DFT results

Cu2GeSSe2 [Cmc21]
functional: PET-MAD-S 1.6 (machine-learned potential)
volume: 20 Å³/atom

ramsdellite TiO2 [Pnma], +1.5% uniaxial strain along [010]
functional: PET-OMAD-S (machine-learned potential)
volume: 11 Å³/atom
experimental value: unstrained TiO2 (Pnma): volume = 11.43 Å³/atom (diffraction)

MgHg5Se6 [R32]
functional: r²SCAN
volume: 29 Å³/atom

tetragonal yttrium dicarbide [I4/mmm], +1% uniaxial strain along [110]
functional: LDA
volume: 13 Å³/atom
experimental value: unstrained YC2 (I4/mmm): volume = 13.95 Å³/atom (diffraction)

In2Ga2SeTe3 [R3m], -2.4% biaxial strain in the (0001) plane
functional: r²SCAN
volume: 26 Å³/atom

Mo2Ru [I4/mmm]
functional: PET-OMAD-S (machine-learned potential)
volume: 15 Å³/atom

Cd8SeS3Te4 [Pm], at 3 GPa
functional: PBEsol
volume: 28 Å³/atom

Ag2In2GaSn3 [C222]
functional: r²SCAN
volume: 23 Å³/atom